Simulation summary

rev-vdW-DF2 run on WPt3S8 in C2/m finished: average DOS within approximately ±0.4 eV of the Fermi level = 0.281 states/eV per atom
PBEsol run on Ti4N3 in I4/mmm, no. 139, at 5 GPa finished: 589 nm reflectivity = 55.77 %, n(589 nm) = 2.697, optical extinction coefficient at a wavelength of 589 nm = 3.275, n(193 nm) = 2.020, optical extinction coefficient at a wavelength of 193 nm = 1.806
r2SCAN run on WPd2Pt in I4/mmm, no. 139 finished: atomic volume = 15.0 Å³/atom
r2SCAN run on Rb4ZnCdSiSn in Cm finished: electron effective mass m* = 0.77 m_0
PBEsol+D3(BJ) run on C5H9NO6S in P-1, no. 2, +3% uniaxial strain along [001], other dimensions held finished: calculated direct gap Eg,dir = 3.270 eV
PET-MAD-S 1.6 (machine-learned potential) run on MoIr3Al2 in P4/mmm, no. 123 finished: elastic stiffness coefficient c44 = 165.8 GPa, Hill-averaged Poisson ratio = 0.254, longitudinal acoustic velocity (polycrystalline average) = 5.268 km s⁻¹, speed of sound (shear waves, polycrystal) = 3.026 km s⁻¹, elastic Debye temperature θD = 415.5 K
SOGGA run on barium ruthenate in P63mc, no. 186, -3% biaxial strain in the (10-10) plane finished: average DOS within approximately ±0.2 eV of the Fermi level = 0.755 states/eV per atom
HSE06 run on Ag2Co8Ni in C2/m finished: calculated energy gap = 0.00 eV
PBEsol run on MgScAlTe4 in I-4, no. 82 finished: atomic volume = 33.3 Å³/atom
PBEsol run on CaCrIrGe2 in I-4m2, no. 119 (remark: doubtful) finished: magneto-crystalline anisotropy energy per atom (positive values indicate an easy axis) = 0.465 meV atom⁻¹, Ku = 4.246 MJ/m³
PET-OMat-S+D3(BJ) (machine-learned potential) run on In3Al2P3As2 in R3m, no. 160, -1.2% biaxial strain in the (0001) plane finished: atomic volume = 24.0 Å³/atom
PET-OMAD-S (machine-learned potential) run on Y3ScIn4 in Im-3m finished: lowest zone-centre optic mode frequency (negative when imaginary) = 36.00 cm^-1
PBEsol run on Ta5Nb5Mn2 in Pmm2, Pmm2 order with 41% unlike pairs finished: average DOS within approximately ±0.4 eV of the Fermi level = 1.022 states/eV per atom, ΔE relative to the Pmmm configuration = -2.288 meV atom⁻¹
HSE06 run on U4B3C5 in Pmm2, no. 25, +3.6% uniaxial strain along [100], other dimensions held finished: calculated energy gap = 0.00 eV
GFN1-xTB (tight binding) run on Pt7Ag in Fm-3m, no. 225 finished: atomic volume = 17.3 Å³/atom
TASK run on InCdTiCl6 in P312, no. 149 finished: harmonic mean of the directional hole effective masses = 4.553 m_0, largest atomic spin magnetic moment = 0.850 μB
r2SCAN run on Mo2Re2S5TeSe2 in Pm, +1.5% uniaxial strain along [100], other dimensions held finished: average DOS within approximately ±0.4 eV of the Fermi level = 0.416 states/eV per atom
HSE06+D3 run on alpha-nitrogen in Pa-3, no. 205, at 1 GPa (remark: doubtful: the pseudopotential, basis or grid may have caused an error) finished: calculated energy gap = 9.31 eV [expt.: N2 (Pa-3): optical gap = 8.5 eV (film, 6 K, VUV absorption)]
PBEsol run on rutile ruthenium dioxide, -1% biaxial strain in the (001) plane finished: atomic volume = 10.2 Å³/atom [expt.: unstrained RuO2 (P42/mnm): volume = 10.46 Å³/atom (diffraction)]
r2SCAN run on FeMn3Ni3 in P1, no. 1, on the lattice of FeMn3Pd3 finished: net magnetization = 0.00 μB/atom
PBEsol run on Gd2Mn2O7 in C2/m, no. 12 finished: shortest bond length from Gd to its first coordination sphere = 2.269 Å, longest Gd bond length in the first coordination shell = 2.329 Å
r²SCAN+D3(BJ) run on C14H16Cl2N2O6 in P-1, no. 2, +2.4% biaxial strain in the (100) plane, other dimensions held finished: calculated direct gap Eg,dir = 1.658 eV
r2SCAN run on Ag3Mg2F7 in I4/mmm, no. 139, at 16 GPa finished: a-axis length = 3.713 Å, unit-cell edge length c = 19.18 Å, D_calc = 6.345 g cm⁻³, mean NN distance = 1.987 Å, mean Mg-site bond distance (CN = 6) = 1.872 Å
r2SCAN run on Ga2PN in Pmc21, no. 26 finished: speed of sound (shear waves, polycrystal) = 3.877 km s⁻¹, elastic Debye temperature θD = 515.3 K